r2SCAN run on CoNi2OsIr4Pt2 (space group P4/mmm) finished: volume = 13.5 Å³ per atom
r2SCAN run on GdAg11GaAs3Se16 (space group Cm) finished: volume = 25.8 Å³ per atom
r2SCAN run on ZrAs2 (space group P-3m1) finished: volume = 22.7 Å³ per atom; vs experiment: ZrAs2 (Pnma): volume = 18.87 Å³/atom (diffraction)
r2SCAN run on CsHf4Zr2N7 (space group R-3m) finished: volume = 13.3 Å³ per atom
r2SCAN run on Zr3Al2N2 (space group R-3m) finished: volume = 15.5 Å³ per atom
r2SCAN run on ScAg2Al5 (space group Pmma) finished: volume = 16.8 Å³ per atom
r2SCAN run on PbCu4Au3O12 (space group P2) finished: volume = 12.0 Å³ per atom
r2SCAN+U run on TlNi2GeO3(AsO4) (space group R-3) finished: volume = 13.0 Å³ per atom